| Compound | Symmetry | Case | Method | Result | experimental value |
|---|---|---|---|---|---|
| KClF4 | I4/mcm | start: r²SCAN | G₀W₀@r2SCAN | smallest vertical quasi-particle gap at the G₀W₀ level with an r²SCAN reference 8.07 eV; E_g,dir − E_g (G0W0 on r2SCAN) 0.05 eV | - |
| RhThC | P42/mmc | - | r2SCAN | calculated band-gap energy 0.0 eV | - |
| MgBH5 | P61 | - | a learned potential, harmonic, on a structure that the potential relaxed and DFT didn't | lowest Γ-point optical phonon frequency from a machine-learned potential (negative if imaginary) 45 cm-1; ML-potential frequency of the top Gamma-point phonon excluding the LO shift 2460 cm-1; MLIP-predicted frequency of the softest cell-doubling mode (negative for an unstable mode) 14 cm-1; frequency of the most unstable phonon mode with a machine-learned interatomic potential (negative, or 0 if all modes are stable) 0 cm-1; MLIP maximum phonon frequency 2463 cm-1; first moment of the normalised phonon DOS from a machine-learned potential 1025 cm-1 | - |
| Cu2CaP2 | I4/mmm | - | r2SCAN | cell volume per atom 16 Å^3/atom | - |
| ordered AuI0.5Br0.5 | Cmme | - | r2SCAN | clamped-ion permittivity ε_∞ computed with the r2SCAN functional 6.20 | - |
| ThHfTe5 | P21/m | - | HSE06 | calculated band-gap energy 0.9 eV | - |
| NiLiO2 | P21/c | - | r2SCAN+U | maximum on-site magnetic moment 0.98 Bohr magnetons; J_s 0.00 T; energy of the lowest non-ferromagnetic order relative to the ferromagnetic state -2 meV per magnetic atom | - |
| Na2OHI | P-1 | - | PBE | cell volume per atom 27 Å^3/atom | - |
| Pt5Sc2NpLu2 | Cmcm | - | r2SCAN | cell volume per atom 20 Å^3/atom | - |
| ordered HgPSe2.5S0.5 | Cc | - | r2SCAN+rVV10 | −ΔE_rxn for O2 uptake 5.73 eV per molecule; first-step O2 uptake by mass 4.5 % | - |
| U3O11H4 | P1 | - | r2SCAN+rVV10 | net spin moment 0.0 μB per atom | - |
| LuYAg2Se4 | Imma | - | HSE06 | calculated band-gap energy 2.4 eV | - |
| FeNiLi2O4 | I-4m2 | - | r2SCAN | net spin moment 0.0 μB per atom | - |
| Heusler Pd2MnSb | Fm-3m | - | PBE | maximum on-site magnetic moment 4.04 Bohr magnetons; J_s 0.75 T; magnitude of the spin polarisation P at the Fermi energy 15 %; energy of the lowest non-ferromagnetic order relative to the ferromagnetic state 31 meV per magnetic atom | ordered moment = 4.4 μB (for Mn, magnetic and neutron diffraction study), saturation moment per atom = 1.1 μB (powder) |
| BaAlO(BO3) | P212121 | - | r2SCAN | calculated direct band gap 4.81 eV | - |
| CuYCaS3 | Cmcm | - | HSE06 | calculated direct band gap 2.13 eV; density ρ 3.89 g/cc; ΔE vs. competing phases 51 meV atom⁻¹ | - |
| Fe4TiCaP4 | P4/mmm | - | r2SCAN+rVV10 | density ρ 5.63 g/cc; ΔE vs. competing phases 82 meV atom⁻¹; cohesion energy 4.79 eV/atom; density of states at the Fermi energy 0.35 per eV per atom | - |
| Zn2CaSb2 | P-3m1 | - | HSE06 | calculated band-gap energy 0.4 eV | band gap = 0.26 eV (polycrystal, thermal gap from the Seebeck maximum) |
| Nb2Zn | I4/mmm | - | r2SCAN | ΔE_f 0.0 eV/atom | - |
| Mn3Li5F12 | P-1 | - | r2SCAN | net spin moment 0.0 μB per atom | - |
| HgKAs | P63/mmc | - | HSEsol | cell volume per atom 29 Å^3/atom | volume = 29.24 Å³/atom (diffraction) |
| Mn6Co2N | I4/mmm | - | r2SCAN | density ρ 6.96 g/cc; cohesion energy 3.94 eV/atom; density of states at the Fermi energy 0.365 per eV per atom | - |
| WCrCl6 | Pmma | - | r2SCAN+U+rVV10 | density ρ 3.83 g/cc; ΔE vs. competing phases 47 meV atom⁻¹ | - |
| cubic double perovskite MoCrSr2O6 | - | - | HSE06 | ΔE_f -2.6 eV/atom | - |